Computed values

YIn₃S₆ (P2₁/m, No. 11) by HSE06+D3 → theoretical least direct gap 2.52 eV, density 5.03 g/cm³, energy above competing phases 11 meV/atom; vs experiment: YIn3S6 (orthorhombic, Pbam): density 4.38 g/cm³ (directly measured density)
ZnAlPS (R3m, No. 160) by hybrid DFT (HSE06) → theoretical least direct gap 3.12 eV
SrSmAlO₄ (I4mm, No. 107) by DFT (r2SCAN) (remark: 4f levels left out) → theoretical least direct gap 4.21 eV
PbZnVO4(OH) (P212121) by r²SCAN+U → theoretical least direct gap 3.23 eV, theoretical band gap with spin-orbit coupling 3.15 eV
Mg2V4O9 (C2/c) by hybrid DFT (HSE06) → theoretical least direct gap 1.11 eV
BiScTe₃ (R3m, No. 160) by optB88-vdW → theoretical least direct gap 1.01 eV
CuAlSeS (I2₁2₁2₁, No. 24) by r²SCAN+rVV10 → theoretical least direct gap 1.83 eV
SiAs₄Se₈ (C2, No. 5) by hybrid DFT (HSE06) → theoretical least direct gap 2.57 eV
X2 phase Y₂SiO₅ by hybrid DFT (HSE06) → theoretical least direct gap 6.59 eV; vs experiment: optical gap 6.69 eV (8 K)
spinel ZnGa₂O₄ (Fd3̄m, No. 227) by hybrid DFT (HSE06) → theoretical least direct gap 4.60 eV, theoretical band gap with spin-orbit coupling 4.38 eV, density 6.17 g/cm³, energy above competing phases -51 meV/atom; vs experiment: density 6.1544 g/cm³
SrIn2O4 (Pnma) by hybrid DFT (HSE06) → theoretical least direct gap 3.57 eV, theoretical band gap with spin-orbit coupling 3.52 eV; vs experiment: band gap 3.6 eV (tunnel structure)
RbZnCl₃ (Cmc2₁, No. 36) by hybrid DFT (HSE06) → theoretical least direct gap 5.85 eV, theoretical band gap with spin-orbit coupling 5.83 eV
TiSn₂O₄ (P4₂/mbc, No. 135) by hybrid DFT (HSE06) → theoretical least direct gap 2.00 eV; vs experiment: band gap 1.5 eV (powder, surface photovoltage spectroscopy)
In₂GeS (I4̄2d, No. 122) by hybrid DFT (HSE06) → theoretical least direct gap 0.62 eV
MgZn₃O₄ (Pmn2₁, No. 31) by hybrid DFT (HSE06) → theoretical least direct gap 3.21 eV; vs experiment: MgZn3O4 (alloy, P63mc): band gap 3.83 eV (film, optical absorption)
AgNO₃ (R3c, No. 161) by hybrid DFT (HSE06) → theoretical least direct gap 3.60 eV
Ca₅Ga₆O₁₄ (Cmc2₁, No. 36) by PBE0 → theoretical least direct gap 5.63 eV, theoretical band gap with spin-orbit coupling 5.63 eV, density 4.10 g/cm³, energy above competing phases -2 meV/atom
KMgAsO₄ (R3̄, No. 148) by DFT (r2SCAN) → theoretical least direct gap 4.66 eV
CsMg₄Sb₂P (P4/mmm, No. 123) by hybrid DFT (HSE06) → theoretical least direct gap 1.35 eV
GaAlSb2 (R3m) by HSE06+D3 → theoretical least direct gap 1.21 eV, density 5.07 g/cm³, energy above competing phases 4 meV/atom
Sr₂Sc₂(B₂O₅)(BO₃)₂ (P1̄, No. 2) by hybrid DFT (HSE06) → theoretical least direct gap 6.56 eV
Mn2CrSbO6 (P21/c) by hybrid DFT (HSE06) → theoretical least direct gap 3.59 eV
Sr₆CdSn(BO₃)₆ (R3̄, No. 148) by r²SCANh → theoretical least direct gap 5.54 eV, density 4.65 g/cm³, energy above competing phases -4 meV/atom
Li5ScO4 (Pbca) by hybrid DFT (HSE06) → theoretical least direct gap 6.26 eV